compound & space group & case & functional & remark & result & expt. \\
\hline
Pd$_6$BH$_2$ & C2/m & - & r²SCAN & - & total magnetic moment per atom 0.00 μB/atom & - \\
ordered Mg$_{0.5}$Hg$_{0.5}$Se & I-42d & temperature: 300 & Boltzmann equation in PET-MAD, on a structure that the potential relaxed and DFT didn't & - & relative coherence contribution to the lattice thermal conductivity at room temperature (BTE, machine-learned potential) 14.47 %; relative contribution of four-phonon processes to the scattering of heat-carrying modes at room temperature, from the Boltzmann transport equation with a machine-learned potential 28.0 %; Λ$_{50}$ at room temperature (phonon BTE, MLIP) 18.2 nm; lattice thermal conductivity κ$_a$ at room temperature (Boltzmann transport, ML potential) 0.74 W/(m·K); b-axis lattice thermal conductivity at room temperature (machine-learned interatomic potential, phonon BTE) 0.74 W/(m·K); c-axis phonon thermal conductivity κ$_{ph}$ at room temperature (Boltzmann transport equation, MLFF) 0.74 W/(m·K) & - \\
CsBi & P2$_1$2$_1$2$_1$ & - & HSE06 & - & computed smallest direct band-gap energy E$_g$,dir 0.78 eV & - \\
MgZn$_2$O$_3$ & R3m & - & r²SCAN & - & V/N 11.8 Å³ per atom & - \\
Ti$_2$O$_3$ & Pbca & - & r2SCAN+U with independent particles and r2SCAN+U's gap, at long wavelengths & - & long-wavelength birefringence in the independent-particle approximation 0.076; static refractive index in the independent-particle approximation 2.58 & - \\
RbCuTeS$_3$ & Pbca & - & r²SCAN & - & clamped-ion permittivity ε$_∞$ computed with the r2SCAN functional 6.42 & - \\
Zn3SiAs4 & I-42m & - & r2SCAN+rVV10 & - & modulus of elasticity in shear 17 GPa; Young's modulus 48 GPa & - \\
Rb$_3$Ag & P-3 & - & r²SCAN & - & total magnetic moment per atom 0.00 μB/atom & - \\
beta-As2Te3 & R-3m & temperature: 300, bands: hse06, carriers: holes, doping: 19 & r2SCAN's bands fitted to HSE06's (with spin-orbit coupling) & - & band gap used in the calculation (HSE06 with spin-orbit coupling) 0.38 eV & - \\
AlC2P & P-4m2 & - & Slack's formula on r2SCAN's elastic constants & - & phonon thermal conductivity at room temperature (Slack model) 165.6 W/(m·K) & - \\
ZnSi2Te & R3m & (01-18) surface & r2SCAN+rVV10 & may be polar & surface formation energy 0.85 J/m² & - \\
PdTi$_3$O$_7$ & P2$_1$/m & - & HSE06 & - & computed bandgap energy 3.27 eV & - \\
K$_2$TiZnSi$_2$ & P-4m2 & (0 0 1) face & r²SCAN & - & surface formation energy 0.11 J/m² & - \\
TlCu$_2$SbS$_4$ & C222 & - & r²SCAN & - & phonon MFP at 50% of cumulative κ$_L$ at room temperature from the Boltzmann transport equation with r2SCAN 3.0 nm; r2SCAN BTE 4ph share of heat-carrying phonon scattering at room temperature 26.2 % & - \\
rock-salt LaTe & Fm-3m & - & r2SCAN+rVV10, for the best-conducting or the mean polarisation & above a zero of ε1 at 1.83 eV that is too damped to count & energy of the lowest-lying plasmon mode for the most conducting or the mean polarization 10.29 eV & - \\
BeInAlS$_4$ & I-4 & bands: hse06, direction: fastest, kelvin: 300, field: 100, length: 50 & ensemble Monte Carlo (on r2SCAN's valleys corrected by HSE06) & - & peak electron drift velocity 1.08 10⁷ cm/s; field E at which electron v$_d$ reaches 90% of v$_{max}$ 71 kV/cm; electron drift velocity reduction from E$_{peak}$ to 2E_peak 19 %; v$_{drift}$ (electrons, F = 100 kV/cm) 1.07 10⁷ cm/s; average energy per electron in an electric field of 100 kV/cm 0.096 eV; average electron velocity over the first 50 nm at 100 kV/cm 1.06 10⁷ cm/s & - \\
ordered AgIn$_{0.5}$Al$_{0.5}$Te$_2$ & I-4 & - & HSE06 & - & computed bandgap energy 1.48 eV & - \\
IrSi & P213 & - & r²SCAN & - & V/N 13.2 Å³ per atom & IrSi (Pnma): volume = 13.99 Å³/atom (diffraction) \\
Pb$_2$GeTa$_4$O$_{13}$ & P1 & (1 1 1) face & r²SCAN & - & surface formation energy 0.83 J/m² & - \\
HfSiTe & P4/nmm & - & PBEsol & relaxed again to a c axis 8% shorter than its try's & ρ(300 K) 17.2 uOhm cm & - \\
MgRhIn & P-62m & - & r²SCAN & - & modulus of elasticity in shear 38 GPa; Young's modulus 103 GPa & - \\
6H-AlAs & - & - & r²SCAN & - & highest principal lattice thermal conductivity (LTC) at room temperature from an r2SCAN phonon BTE calculation 80.95 W/(m·K) & - \\
Sb2Se5 & Ama2 & - & r2SCAN+rVV10 & - & computed bandgap energy 0.85 eV & - \\
InGa$_{10}$N$_{11}$ & Imm2 & - & r²SCAN & - & total magnetic moment per atom 0.00 μB/atom & - \\